1. InSbSeTe$_{2}$, free-standing 2D crystal, two layers, turned 180°, Te over In: PBE+D3(BJ) lattice constant a 4.181 Å, mean distance to the nearest neighbour 2.931 Å, height between the outermost atoms 16.48 Å, spacing of the two layers' centres 9.684 Å
2. BiSbSe$_{3}$, free-standing 2D crystal, two layers, parallel, Se over Se: PBE+D3(BJ) lattice constant a 4.060 Å, mean distance to the nearest neighbour 2.859 Å, height between the outermost atoms 17.43 Å, spacing of the two layers' centres 10.46 Å
3. cadmium dibromide, free-standing 2D crystal, two layers, parallel, Br over a deeper Br: r2SCAN+D3(BJ) lattice constant a 3.988 Å, mean distance to the nearest neighbour 2.785 Å, height between the outermost atoms 9.459 Å, spacing of the two layers' centres 6.321 Å
4. WTe2, sheet, two layers, turned 180°, Te over a hollow: rev-vdW-DF2 lattice constant a 3.550 Å, mean distance to the nearest neighbour 2.742 Å, height between the outermost atoms 10.92 Å, spacing of the two layers' centres 7.276 Å
5. tungsten(IV) oxide, free-standing 2D crystal, two layers, turned 180°, O over W: rev-vdW-DF2 lattice constant a 2.831 Å, mean distance to the nearest neighbour 2.051 Å, height between the outermost atoms 7.537 Å, spacing of the two layers' centres 5.059 Å
6. SnZnSe2, sheet, two layers, parallel, Se over Se: PBE+D3(BJ) lattice constant a 3.991 Å, mean distance to the nearest neighbour 2.562 Å, height between the outermost atoms 13.42 Å, spacing of the two layers' centres 8.526 Å
7. BiTeF in P6$_{3}$mc: r2SCAN lattice constant a 4.172 Å, lattice constant c 11.12 Å, density 7.041 g/cm³, mean distance to the nearest neighbour 2.699 Å, mean distance from Bi to its 3 nearest neighbours 2.548 Å
8. gallium monosulfide, free-standing 2D crystal: PBE+D3(BJ) lattice constant a 3.605 Å, mean distance to the nearest neighbour 2.357 Å, height between the outermost atoms 4.671 Å
9. zirconium(I) chloride, free-standing 2D crystal, two layers, turned 180°, Cl over Zr: PBE+D3(BJ) lattice constant a 3.396 Å, mean distance to the nearest neighbour 2.622 Å, height between the outermost atoms 14.74 Å, spacing of the two layers' centres 8.874 Å
10. Cd$_{2}$ZnN$_{2}$ in I4/mmm: PBEsol lattice constant a 3.377 Å, lattice constant c 12.69 Å, density 7.303 g/cm³, mean distance to the nearest neighbour 2.064 Å, mean distance from Zn to its 2 nearest neighbours 1.839 Å
11. Bi$_{2}$Se$_{2}$Te, free-standing 2D crystal, two layers, parallel, Se over Se: PBE+D3(BJ) lattice constant a 4.197 Å, mean distance to the nearest neighbour 2.941 Å, height between the outermost atoms 18.13 Å, spacing of the two layers' centres 10.81 Å
12. indium(II) sulfide, free-standing 2D crystal, two layers, turned 180°, S over a hollow: PBE+D3(BJ) lattice constant a 3.873 Å, mean distance to the nearest neighbour 2.533 Å, height between the outermost atoms 13.19 Å, spacing of the two layers' centres 8.011 Å
13. AsBrCd2, 2D form, two layers, parallel, Cd over Cd: PBE+D3(BJ) lattice constant a 4.462 Å, mean distance to the nearest neighbour 2.644 Å, height between the outermost atoms 10.71 Å, spacing of the two layers' centres 6.858 Å
14. Ga$_{2}$TeSe, free-standing 2D crystal, two layers, parallel, Te over Se: PBE+D3(BJ) lattice constant a 3.929 Å, mean distance to the nearest neighbour 2.518 Å, height between the outermost atoms 13.78 Å, spacing of the two layers' centres 8.861 Å
15. silicon ditelluride, free-standing 2D crystal, two layers, turned 180°, Te over Te: PBE+D3(BJ) lattice constant a 3.740 Å, mean distance to the nearest neighbour 2.708 Å, height between the outermost atoms 10.49 Å, spacing of the two layers' centres 7.225 Å
16. InGaS$_{2}$, free-standing 2D crystal, two layers, turned 180°, S over S: PBE+D3(BJ) lattice constant a 3.725 Å, mean distance to the nearest neighbour 2.445 Å, height between the outermost atoms 13.52 Å, spacing of the two layers' centres 8.564 Å
17. ZrSnS4 in P3m1: PBE+D3(BJ) lattice constant a 3.647 Å, lattice constant c 11.59 Å, density 4.205 g/cm³, mean distance to the nearest neighbour 2.566 Å, mean distance from S to its 3 nearest neighbours 2.566 Å
18. carbon, free-standing 2D crystal, two layers, parallel, C over C: rev-vdW-DF2 lattice constant a 2.465 Å, mean distance to the nearest neighbour 1.423 Å, height between the outermost atoms 3.578 Å, spacing of the two layers' centres 3.578 Å
19. Bi2SeTe2, sheet, two layers, parallel, Te over Bi: rev-vdW-DF2 lattice constant a 4.313 Å, mean distance to the nearest neighbour 3.036 Å, height between the outermost atoms 17.88 Å, spacing of the two layers' centres 10.43 Å
20. dibismuth triselenide, free-standing 2D crystal, two layers, parallel, Se over a deeper Se: PBE+D3(BJ) lattice constant a 4.127 Å, mean distance to the nearest neighbour 2.900 Å, height between the outermost atoms 16.55 Å, spacing of the two layers' centres 9.531 Å
21. In$_{2}$PBr in Pmn2$_{1}$: PBEsol lattice constant a 4.133 Å, lattice constant b 4.558 Å, lattice constant c 11.27 Å, density 5.329 g/cm³, mean distance to the nearest neighbour 2.626 Å, mean distance from In to its 4 nearest neighbours 2.761 Å
22. Pt$_{2}$STe, free-standing 2D crystal, two layers, parallel, S over Te: PBE+D3(BJ) lattice constant a 3.773 Å, mean distance to the nearest neighbour 2.469 Å
23. lead monoselenide, free-standing 2D crystal, two layers, turned 180°, Pb over a hollow: rev-vdW-DF2 lattice constant a 4.070 Å, mean distance to the nearest neighbour 2.824 Å, height between the outermost atoms 5.946 Å, spacing of the two layers' centres 4.380 Å
24. tin(IV) oxide, free-standing 2D crystal, two layers, turned 180°, O over O: PBE+D3(BJ) lattice constant a 3.213 Å, mean distance to the nearest neighbour 2.115 Å, height between the outermost atoms 7.238 Å, spacing of the two layers' centres 5.203 Å
25. MoSSe, free-standing 2D crystal, two layers, parallel, Se over a hollow: PBE+D3(BJ) lattice constant a 3.216 Å, mean distance to the nearest neighbour 2.446 Å, height between the outermost atoms 9.408 Å, spacing of the two layers' centres 6.165 Å
26. indium(II) telluride, free-standing 2D crystal, two layers, parallel, Te over Te: PBE+D3(BJ) lattice constant a 4.288 Å, mean distance to the nearest neighbour 2.815 Å, height between the outermost atoms 15.24 Å, spacing of the two layers' centres 9.637 Å
27. cadmium dichloride, free-standing 2D crystal, two layers, parallel, Cl over Cl: r2SCAN+D3(BJ) lattice constant a 3.825 Å, mean distance to the nearest neighbour 2.643 Å, height between the outermost atoms 9.449 Å, spacing of the two layers' centres 6.543 Å
28. YTlOSe in Pmm2: PBE lattice constant a 3.818 Å, lattice constant b 4.628 Å, lattice constant c 6.710 Å, density 5.438 g/cm³, mean distance to the nearest neighbour 2.503 Å, mean distance from Tl to its 4 nearest neighbours 2.991 Å
29. BiSbSTe2, sheet, two layers, parallel, Te over Sb: PBE+D3(BJ) lattice constant a 4.165 Å, mean distance to the nearest neighbour 2.957 Å, height between the outermost atoms 16.98 Å, spacing of the two layers' centres 10.02 Å
30. tantalum diantimonide in C2/m: PBEsol lattice constant a 10.24 Å, lattice constant b 3.634 Å, lattice constant c 8.284 Å, density 10.61 g/cm³, mean distance to the nearest neighbour 2.840 Å, β of the conventional cell 120.4 °; vs lab value: a = 10.233, b = 3.649, c = 8.304 Å (monoclinic NbSb2 type, single crystal, C2/m setting, single-crystal X-ray diffraction, on the paper's own axes)
31. BN, sheet, two layers, parallel, N over B: rev-vdW-DF2 lattice constant a 2.510 Å, mean distance to the nearest neighbour 1.449 Å, height between the outermost atoms 3.282 Å, spacing of the two layers' centres 3.281 Å
32. hexagonal gallium mononitride: PBE lattice constant a 3.219 Å, lattice constant c 5.244 Å, density 5.909 g/cm³, mean distance to the nearest neighbour 1.968 Å, mean distance from Ga to its 4 nearest neighbours 1.970 Å; vs lab value: a = 3.189, c = 5.185 Å (wurtzite, 298 K), density = 6.1 g/cm³ (298 K)